Calculated properties

CuInS2 (R3m) by DFT (PBEsol) -> volume 19.2 Å³/atom [observed: CuInS2 (I-42d): volume 21.20 Å³/atom (diffraction)]